Simulation summary

At the DFT-PBEsol level, rhombohedral indium aluminum oxide (InAlO3) [R3m] (-3.6% biaxial strain in the (11-20) plane) shows a V/N of 11 Å3/atom.

At the GFN1-xTB (tight binding) level, Sn2GeSi9 [P3m1] shows a V/N of 24 Å3/atom.

According to DFT-r2SCAN, CrNi3S4 [P-43m] has a V/N of 17 Å3/atom.

According to DFT (LDA), trigonal ordered Rb0.5K2.5P [P3m1] has a V/N of 33 Å3/atom.

According to DFT-r2SCAN, monoclinic lanthanum aluminum platinum germanide (La4Al3PtGe4) [C2] has a V/N of 24 Å3/atom.

At the BLYP level, orthorhombic V-Al compound V2Al [Cmcm] shows a V/N of 15 Å3/atom.

According to PET-MAD-S 1.6+D3(BJ) (machine-learned potential), 3R-MoS2 [R3m] (-1% uniaxial strain along [1-100]) has a V/N of 18 Å3/atom. Experimentally, unstrained MoS2 (R3m) has a volume of 17.68 Å³/atom (diffraction).

According to SevenNet-0 (machine-learned potential), orthorhombic manganese cobalt boride (Mn3CoB2) [Fmm2] has a V/N of 9 Å3/atom.

At the DFT-r2SCAN level, TiNb2Pt [P42/mmc] shows a V/N of 17 Å3/atom.

At the DFT-PBEsol level, SrMgScPt2 [F222] shows a V/N of 22 Å3/atom.

According to MS2, cubic Mg-Y compound Mg2Y [Fd-3m] has a V/N of 26 Å3/atom. Experiment gives Mg2Y (P63/mmc) a volume of 25.47 Å³/atom (diffraction).

At the PET-OMat-S (machine-learned potential) level, tetragonal Mo-Co compound Mo2Co [I4/mcm] shows a V/N of 14 Å3/atom.

According to DFT-r2SCAN, orthorhombic molybdenum silicide (MoSi) [Cmcm] has a V/N of 14 Å3/atom.

According to DFT-HSE06, monoclinic magnesium zinc mercury oxide (Mg4ZnHgO6) [C2/m] has a V/N of 10 Å3/atom.

According to MACE-MPA-0 (machine-learned potential), tetragonal Ti-Co-Ga compound TiCo3Ga4 [P4/mmm] has a V/N of 13 Å3/atom.

At the DFT-r2SCAN level, tetragonal AlB2N3 [I-4m2] (-0.5% biaxial strain in the (001) plane) shows a V/N of 7 Å3/atom.

At the DFT-HSE06 level, La2Cr2O3S2 [I4/mmm] (remark: not the ground state) shows a V/N of 17 Å3/atom.

At the DFT-HSE06 level, argutite (GeO2) shows a V/N of 9 Å3/atom. When it is measured, the volume is 9.26 Å³/atom (diffraction).

According to PET-OMAD-S (machine-learned potential), cubic HfSeTe [F-43m] has a V/N of 27 Å3/atom.

According to vdW-DF2, orthorhombic cobalt gallium germanide (Co3Ga2Ge) [Cmmm] has a V/N of 13 Å3/atom.

At the DFT-PBEsol level, tetragonal Mg-Ni-Ag compound Mg2NiAg [P4/mmm] shows a V/N of 16 Å3/atom.

At the HISS level, CuSnBi [P63mc] shows a V/N of 25 Å3/atom.

According to SevenNet-0 (machine-learned potential), orthorhombic hafnium niobium tungsten nitride (HfNb2WN4) [Pmm2] has a V/N of 11 Å3/atom.

According to DFT-r2SCAN, orthorhombic hafnium cadmium nitride (Hf2CdN) [Cmcm] has a V/N of 16 Å3/atom.